Measurements on ThNi2 (P6/mmm) find a volume of 17.50 Å³/atom (diffraction). With rVV10, we obtain for ThNi2 [P6/mmm] a cell volume per atom of 19 Å3/atom.

Calculations on trigonal HfZr2N3 [P-3m1] with SevenNet-l3i5 (machine-learned potential) yield a cell volume per atom of 12 Å3/atom.

With PBE, we obtain for cubic NbAg7 [Im-3m] a cell volume per atom of 18 Å3/atom.

With EAM (force field), we obtain for orthorhombic Pt3NiCu8 [Pmmm] (uniaxial [100] strain of +0.75%) a cell volume per atom of 12 Å3/atom.

Calculations on orthorhombic Na2YSe2F [Cmmm] with r2SCAN yield a cell volume per atom of 24 Å3/atom.

With PBE, we obtain for TiTaAlC [P-3m1] (P-3m1 order with 17% unlike pairs) a cell volume per atom of 14 Å3/atom.

With PET-MAD-S 1.6 (machine-learned potential), we obtain for tetragonal CdHgTe2 [P-4m2] a cell volume per atom of 35 Å3/atom.

Calculations on monoclinic Si4GeSn3 [Cm] with r2SCAN yield a cell volume per atom of 26 Å3/atom.

With SevenNet-l3i5 (machine-learned potential), we obtain for PbNi3SnS2 [R-3m] a cell volume per atom of 18 Å3/atom.

With PBEsol, we obtain for monoclinic RuCo3Si8 [C2/m] a cell volume per atom of 13 Å3/atom.

Calculations on tetragonal CoCuAl2 [P4/mmm] (uniaxial [001] strain of +3%) with PBE yield a cell volume per atom of 13 Å3/atom.

With GFN1-xTB (tight binding), we obtain for W2MoNbS8 [P3m1] a cell volume per atom of 17 Å3/atom.

With PET-MAD-S 1.6 (machine-learned potential), we obtain for delafossite AgTaN2 a cell volume per atom of 13 Å3/atom.

Calculations on tetragonal Cu3S2 [P4mm] with PET-OMAD-S (machine-learned potential) yield a cell volume per atom of 15 Å3/atom.

In experiments on CaPtO3 (Cmcm) at ambient pressure, the volume is 11.40 Å³/atom (diffraction). Calculations on post-perovskite CaPtO3 (under 4 GPa pressure) with MACE-MPA-0 (machine-learned potential) yield a cell volume per atom of 11 Å3/atom.

With PBE, we obtain for rhombohedral PbVGe2 [R3m] (remark: not the ground state) a cell volume per atom of 22 Å3/atom.